First-principles data

We ran HSE06 on In₅Al₂P₄As₃ in R3m, no. 160 (biaxially strained by +2.4% in the (0001) plane) and found that its calculated Eg^dir is 1.173 eV, its elastic strain energy is 12.84 meV per atom and its average in-plane stress (tensile positive) is 3.281 GPa.

When Rb₂OsO₂F₄ in C2/m, no. 12 (strained +0.75% in shear between [010] and [100]) is calculated with PBEsol, the calculated Eg^dir is 1.190 eV.

When SnTi₃C₂Ge₂ in Pmm2, no. 25 is calculated with HSE06, the calculated band-gap energy is 0.00 eV.

We ran r2SCAN on In₂Ga₂As₃Sb in P3m1, no. 156 (remark: without LO-TO splitting) and found that its highest Γ-point phonon frequency is 250 cm⁻¹.

When Mg₄Au₄Al₃Ga in P4̄3m, no. 215 is calculated with rev-vdW-DF2 (remark: doubtful: it includes the strain energy of another functional's geometry), the ΔHf is -0.44 eV/atom.

We ran r²SCAN0 on NaLiZnS₂ in P3m1, no. 156 and found that its calculated band-gap energy is 4.09 eV. When NaLiZnS2 (alloy, P-3m1) is measured, the band gap is 3.41 eV (UV-Vis transmission).

When high-pressure rhombohedral KO₃Cl is calculated with r2SCAN, the calculated band-gap energy is 5.59 eV. As measured, KO3Cl (P21/m) has a band gap of 8.0 eV (reflection and photoemission yield spectra).

We ran HSE06 on PbCdSe2 in P4/nmm and found that its calculated Eg^dir is 1.420 eV and its reciprocal of the direction-averaged inverse hole effective mass is 0.273 mₑ.

We ran r²SCAN+SOC on In₃AsSb₂ in P3m1, no. 156 and found that its near-Fermi-level density of states (DOS, window half-width ≈ 0.2 eV) is 0.023 states/eV per atom.

We ran HSE06 on MgGa₂GeN₄ in I4̄2m, no. 121 (lattice fixed to that of MgGa₂SnN₄) and found that its calculated Eg^dir is 2.747 eV.

We ran r2SCAN on LiS in P1̄, no. 2 and found that its length of lattice vector a is 4.147 Å, its unit-cell edge length b is 4.283 Å, its lattice constant c is 5.044 Å, its density is 1.811 g/cm^3, its mean nearest-neighbor separation is 2.294 Å and its average distance between each S atom and its closest neighbour is 2.137 Å.

We ran SevenNet-0 (machine-learned potential) on Ta₂NbV₃AsP₅ in Cm, no. 8 and found that its ΔHf is -0.78 eV/atom.

We ran GW (G0W0 from r²SCAN) on HP-Bi₂O₃ (biaxially strained by +1.6% in the (0001) plane) and found that its calculated Eg^dir is 2.484 eV. In the lab, unstrained Bi2O3 (β, tetragonal, P-421c) shows a band gap of 2.58 eV.

We ran PET-MAD-S 1.6 (machine-learned potential) on TlSe-type InGaTe₂ (biaxially strained by -1% in the (110) plane) (remark: without LO-TO splitting) and found that its highest Γ-point phonon frequency is 231 cm⁻¹.

When Sr₂In₂O₅ in I4̄2m, no. 121 is calculated with PBEsol (remark: without LO-TO splitting), the highest Γ-point phonon frequency is 635 cm⁻¹.

When Ta₃AsP₂ in P6̄m2, no. 187 is calculated with HSE06, the lowest Γ-point phonon frequency excluding acoustic modes (imaginary reported as negative) is 130.2 cm⁻¹.

When Lu₄Te₃S₃ in Pm, no. 6 is calculated with PBEsol, the electron band mass is 0.39 mₑ.

We ran optB88-vdW on NaTlCdTe₂ in C2/m, no. 12 and found that its atomic volume is 33.6 Å³/atom.

When Fe₃MgSn₂ in P6/mmm, no. 191 is calculated with PBEsol (remark: without LO-TO splitting), the highest Γ-point phonon frequency is 342 cm⁻¹.

We ran HSE06 on Nb₂VAu₂ in I4/mmm, no. 139 and found that its calculated band-gap energy is 0.00 eV.

We ran r2SCAN on MgZn5S3Se3 in P3m1 and found that its ΔHf is -1.02 eV/atom.

When BaTaNbO₆ in Cm, no. 8 (uniaxial [001] strain of +0.75%) is calculated with PBEsol, the elastic strain energy is 0.322 meV per atom and the applied uniaxial stress (σ > 0 for tension) is 0.871 GPa.

We ran HSE06 on MgGa2Te2Se2 in C2 and found that its calculated band-gap energy is 2.35 eV.

We ran HISS+SOC on Zr₃ScCd₄ in I4mm, no. 107 (lattice fixed to that of Zr₃ScAu₄) and found that its near-Fermi-level density of states (DOS, window half-width ≈ 0.2 eV) is 0.340 states/eV per atom.

When Y₂AgAuTe in P6̄m2, no. 187 is calculated with HISS, the calculated band-gap energy is 0.00 eV.

When Ge₂Sn₂S₃Te in Amm2, no. 38 is calculated with rVV10, the atomic volume is 25.7 Å³/atom.

We ran HSE06 on Co₄GaAl₂Sn in Pmmm, no. 47 (remark: doubtful) and found that its highest phonon frequency at q = 0 for the cell used in the calculation is 304.9 cm⁻¹.

We ran MACE-MPA-0+D3(BJ) (machine-learned potential) on NaGaSTe in Cc (remark: doubtful: it relaxed to a cell whose proportions differ from the given one's by over 8%) and found that its ΔHf is -0.80 eV/atom.

We ran HISS on VMoF₆ in R3̄, no. 148 (uniaxial [112̄0] strain of +0.75%) (remark: without LO-TO splitting) and found that its highest Γ-point phonon frequency is 659 cm⁻¹.

When KBeSb in P6̄m2, no. 187 is calculated with vdW-DF2 (remark: without LO-TO splitting), the highest Γ-point phonon frequency is 460 cm⁻¹.

When GeSbTe₃ in P2₁/m, no. 11 (at 1 GPa) is calculated with LDA (remark: doubtful), the near-Fermi-level density of states (DOS, window half-width ≈ 0.2 eV) is 0.561 states/eV per atom.

We ran PBEsol on HfTaAl in Ima2, no. 46 and found that its calculated band-gap energy is 0.00 eV.